Calculated properties

According to GW (G₀W₀@r2SCAN), KInW2O8 (space group P-3m1, no. 164) (constrained to the RbInW2O8 lattice) has a computed min. direct gap of 6.912 eV.
At the r2SCAN level, GaAl2P3 (space group Imm2, no. 44) (+1% (001) biaxial strain) shows a computed min. direct gap of 2.240 eV.
In the lab, unstrained MgBr2 (P-3m1) shows a band gap of 8.2 eV. At the HSE06+D3(BJ) level, MgBr2 (space group R-3m) (on the lattice of MgCl2) shows a computed min. direct gap of 6.136 eV.
Experiment gives MoO3 (orthorhombic alpha-MoO3, Pnma) a smallest direct gap of 3.2 eV (nanostructure, diffuse reflectance spectroscopy). At the DD-r2SCANH level, beta′-MoO3 (space group P21/c, no. 14) ((001) plane strained biaxially by +2%, remaining dimensions unchanged) shows a computed min. direct gap of 2.773 eV.
At the HSEsol level, ordered Mg0.4Hg0.2Zn0.4O (space group R3m, no. 160) shows a computed min. direct gap of 1.112 eV.
At the PBEsol level, Mg3STe2 (space group P-3m1, no. 164) (+1% (10-10) biaxial strain) shows a computed min. direct gap of 1.057 eV.
Experiment gives In0.5Al0.5P (alloy, F-43m) a smallest direct gap of 2.61 eV (film, 6e+17 carriers per cm³, p-type cladding layer in laser structure, photoreflectance). According to HISS+SOC, ordered In0.5Al0.5P (space group I-42d, no. 122) ((001) plane strained biaxially by +3%, remaining dimensions unchanged) has a computed min. direct gap of 2.487 eV, an energy relative to the unstrained structure of 23.03 meV/atom and a mean in-plane stress σ∥ (positive = tensile) of 5.130 GPa.
At the evGW0@r2SCAN level, ordered Sc0.25Ga0.5Al0.25N (space group Amm2, no. 38) (uniaxial [100] strain of +1.5%, laterally clamped) shows a computed min. direct gap of 4.119 eV.
As measured, BaF2 (Fm-3m) has a smallest direct gap of 11.0 eV (fluorite, single crystal, Γ15-Γ1 interband transition, above exciton peak, reflection spectra). According to optB88-vdW, cubic BaF2 (initial structure: C2/m) has a computed min. direct gap of 6.687 eV.
At the evGW@r2SCAN level, CsRbAgSb (space group Ama2, no. 40) (+1.5% (001) biaxial strain) shows a computed min. direct gap of 2.301 eV.
According to PBEsol, Cd3Zn4S6Se (space group R3m) has a computed min. direct gap of 1.118 eV.
According to HSE12, BaSrGe (space group F-43m, no. 216) has a computed min. direct gap of 0.727 eV and a hole effective mass mh* harmonically averaged over directions of 0.594 m₀.
At the revPBE0 level, Sb2ScAlO6 (space group R3m, no. 160) (strained +1.5% in shear between [1-100] and [0001]) shows a computed min. direct gap of 5.233 eV.
At the HSE06 level, Cs2AuI (space group R-3m, no. 166) shows a computed min. direct gap of 3.672 eV.
At the r2SCAN+rVV10 level, ZrHf2S2Se4 (space group C2, no. 5) shows a computed min. direct gap of 1.524 eV.
According to DD-r2SCANH, Cs2MgSnTe4 (space group I-42m) has a computed min. direct gap of 2.715 eV.
According to evGW0@r2SCAN, Na2AgP (space group Cmcm, no. 63) has a computed min. direct gap of 1.203 eV.
At the M11 level, Mg3ZnSe4 (space group P-43m) shows a computed min. direct gap of 7.601 eV.
At the HSE06 level, Cu2ZnSnS4 (space group P-42m, no. 111) (-1.2% (001) biaxial strain) shows a computed min. direct gap of 1.199 eV, an energy relative to the unstrained structure of 1.651 meV/atom and a mean in-plane stress σ∥ (positive = tensile) of -1.097 GPa.
At the LDA level, ordered AlP0.75As0.25 (space group P-4m2, no. 115) shows a computed min. direct gap of 1.387 eV.
According to HSE06, InTaSe4 (space group P2/c, no. 13) (remark: doubtful) has a computed min. direct gap of 0.543 eV.
At the HSE06 level, ordered Sc0.5In0.25Al0.25N (space group R-3m, no. 166) shows a computed min. direct gap of 3.408 eV.
At the SCAN level, AgAlSiS4 (space group I-4, no. 82) shows a computed min. direct gap of 3.521 eV.
At the r2SCAN level, GaAl2BN4 (space group I-42m) (at 3 GPa) shows a computed min. direct gap of 3.672 eV.
Measurements on CdZn3O4 (alloy, P63mc) find a band gap of 2.46 eV (film, near-band-edge luminescence). According to PBE0, CdZn3O4 (space group P-4m2) has a computed min. direct gap of 2.476 eV.
According to sX-LDA, GaBP2 (space group P3m1) has a computed min. direct gap of 1.400 eV.
According to TASK, Cs2SiCl6 (space group Fm-3m, no. 225) has a computed min. direct gap of 4.979 eV.
At the HSEsol level, zinc-blende SiGe (space group F-43m) (+1.5% biaxial strain in the (111) plane) shows a computed min. direct gap of 2.090 eV.
At the HSE06 level, Cu2ZnSnSe3Te (space group Cm, no. 8) ((001) plane strained biaxially by +2.4%, remaining dimensions unchanged) (remark: doubtful) shows a computed min. direct gap of 0.487 eV.
As measured, La2O3 (C-form, Ia-3) has an optical gap of 5.6 eV (film, onset of strong absorption, UV absorption edge). According to optB88-vdW, hexagonal La2O3 (space group P-3m1) (-1.5% uniaxial strain along [11-20]) has a computed min. direct gap of 3.983 eV.
According to HSE06, SrIn2P2 (space group P63/mmc, no. 194) has a computed min. direct gap of 0.967 eV.
According to LDA, AuAlSe2 (space group R-3m, no. 166) (constrained to the AuAlS2 lattice) has a computed min. direct gap of 1.889 eV.